r2SCAN gives triclinic FeLaO₆Sb (space group P1) an enthalpy of formation of -2.18 eV atom⁻¹.

r2SCAN gives orthorhombic BOsW₂ (space group P2₁2₁2₁) (non-spin-polarized) a mass density of 18.41 g/cc, an E_coh of 7.72 eV atom⁻¹ and a N(E_F) of 0.38 per eV per atom.

r2SCAN predicts that NbCoB (space group P-62m) (no spin) has an average volume per atom of 10.8 Å³ per atom.

r²SCAN+U gives triclinic Co₂F₁₂Na₅ (space group P-1) a mass density of 3.20 g/cc and a signed distance to the hull of all other phases (positive above) of 1 meV atom⁻¹.

r2SCAN predicts that cubic Co₂FeV (space group Fm-3m) has an enthalpy of formation of -0.15 eV atom⁻¹.

r2SCAN predicts that rhombohedral Co₁₆Si₇Ti₆ (space group R-3m) (remark: the magnetic order is undecided) has a highest magnetic moment on any atom of 2.01 μB, a magnetisation μ_0M of 0.65 T and an absolute spin polarisation at the Fermi level of 42 %.

r2SCAN gives monoclinic CrLi₄N₃ (space group C2/m) an average volume per atom of 9.6 Å³ per atom.

r²SCAN+rVV10 gives orthorhombic manganese(II) hydroxide (Mn(OH)₂) (space group P2₁2₁2₁) a highest magnetic moment on any atom of 3.94 μB, a magnetisation μ_0M of 0.00 T and an energy change from FM to the most stable non-FM ordering of -99 meV per magnetic atom. In experiments on Mn(OH)2 (P-3m1), the ordered moment is 4.95 μB (powder, for Mn, low-temperature magnetic structure determination).